First-principles data

lithium metagermanate (Li2GeO3) in #36 was studied in DFT-PBE, where its unit cell dimension a equals 9.692 Å, its lattice parameter b equals 5.528 Å and its c-axis lattice parameter equals 4.931 Å. Experiment gives it a = 9.634, b = 5.481, c = 4.843 Å (diffraction, on the paper's own axes). Within HSEsol, Y3Fe5O12 in Ia-3d is found to have an electronic dielectric constant of 4.68. Experimentally, Y3Fe5O12 (Ia-3d) has an electronic permittivity of 5 (garnet, approximate value).